Simulation summary

zinc tin antimonide [I-42d, no. 122], biaxial ε∥ = +0.75%, (110) plane; optB88-vdW; theoretical band-gap energy: 0.0 eV [measured: unstrained ZnSnSb2 (I-42d): band gap = 0.4 eV]
ordered Zn0.25Cd0.75Se [Amm2, no. 38]; Stillinger-Weber (force field); maximum zone-centre vibrational frequency of the computational cell: 338.4 cm^-1; formation energy referenced to the P42/mnm phases of CdSe and ZnSe: 11.38 meV atom⁻¹
L12 TaCo3 [Pm-3m, no. 221]; EAM (force field); lowest zone-center optical phonon frequency (negative if imaginary): 157.7 cm^-1
Ca1 O6 Sc2 Sn1 [R3, no. 146]; MGGAC; harmonic average of the effective mass of holes over crystal directions: 2.896 m0
Rb2ZnSnTe4 [I-42m], on the lattice of Rb2ZnGeTe4; PBEsol; theoretical band-gap energy: 0.6 eV
As1 Mo1 N1 [C2/m, no. 12]; r²SCAN; average distance from the N site to its 6 nearest neighbors: 2.329 Å
S2 Se5 Te1 Ti4 [P3m1, no. 156]; r²SCAN; density of states within about 0.4 eV of the Fermi energy: 0.355 states/eV per atom
Hf3 N1 V1 [Pm-3m, no. 221]; HSE06 (remark: doubtful: it includes the strain energy of another functional's geometry); heat of formation: -0.6 eV/atom
Se1 Ti1 Y1 [P4/nmm, no. 129]; PBEsol+DMFT; largest persistent d-electron local moment in the paramagnet: 0.611 μ_B; maximum instantaneous local moment of a d shell: 1.730 μ_B; m*/m_band: 1.689
Li2SnGeS4 [I-42m]; PET-MAD-S 1.6 (machine-learned potential); lowest zone-center optical phonon frequency (negative if imaginary): -94.75 cm^-1
ZrPd2Ag [I4/mmm]; LDA; theoretical band-gap energy: 0.0 eV
Na1 Rb1 Te1 [P4/nmm, no. 129]; PBEsol; heat of formation: -1.0 eV/atom
VZnAl2 [I-4m2]; HSE06; compression modulus: 125 GPa
ordered Zn0.5Cd0.5Te [P-4m2, no. 115], (2+2) SL; HSE06; theoretical band-gap energy: 1.8 eV
Cd3 S4 Sr1 [P4/mmm, no. 123]; r²SCAN+D3(BJ); lowest zone-center optical phonon frequency (negative if imaginary): 38.47 cm^-1; ε∞ (isotropic average): 7.071; directionally averaged long-wavelength refractive index: 2.659
As1 Os1 Pd1 [F-43m, no. 216]; SOGGA; compression modulus: 233 GPa